First-principles data

Crystal; Space group; System; Theory; Remark; Result; measured
orthorhombic La3IrO7; Cmcm; platinum replacing iridium, substituted fraction x = 1/4; vdW-DF-cx; -; "DOS near EF (about ±0.4 eV) 0.347 states/eV per atom; DOS spin polarization near EF -25.73 %; total spin magnetic moment of the cell 6.455 Bohr magnetons; maximum local spin moment 1.071 Bohr magnetons"; -
TiRh4Zn2Al; P4/mmm; neutral Al-on-Rh antisite, 32-atom cell; GGA-PBEsol; -; DOS near EF (about ±0.4 eV) 0.289 states/eV per atom; -
orthorhombic NbMo3C4; Fmm2; -; HSE06 hybrid DFT; -; DOS near EF (about ±0.4 eV) 0.308 states/eV per atom; -
Mn2AlB2 MAB phase; Cmmm; -; GGA-PBEsol; -; "DOS near EF (about ±0.4 eV) 0.599 states/eV per atom; DOS spin polarization near EF 14.55 %; maximum local spin moment 0.355 Bohr magnetons"; ordered moment 0.71 μB (for Mn, 1.6 K, neutron powder diffraction)
monoclinic PtNb2S4Se2; C2/m; -; r2SCAN+rVV10; -; DOS near EF (about ±0.4 eV) 0.157 states/eV per atom; -
cubic Ag7Al; Fm-3m; thallium replacing aluminum, substituted fraction x = 1/4; GGA-PBEsol; doubtful; DOS near EF (about ±0.4 eV) 0.251 states/eV per atom; -
Sc6As5Te; C2/m; Y substituting for Sc (site 2 of 2), 1 in 18; GGA-PBEsol; -; DOS near EF (about ±0.4 eV) 0.236 states/eV per atom; -
Heusler VNi2Ga; -; titanium replacing vanadium, substituted fraction x = 1/8; GGA-PBEsol; -; DOS near EF (about ±0.4 eV) 0.994 states/eV per atom; -